First-principles data

crystal	symmetry	case	lab value	method	volume per atom [A^3/atom]
goethite (HFeO2)	-	+2% biaxial strain in the (010) plane	unstrained HFeO2 (Pnma): volume 8.55 Å³/atom (298 K, diffraction)	SevenNet-0 (machine-learned potential)	9.2
tetragonal tungsten molybdenum oxide (WMoO6)	P4mm	-1.6% biaxial strain in the (001) plane	-	GGA-PBEsol	13.7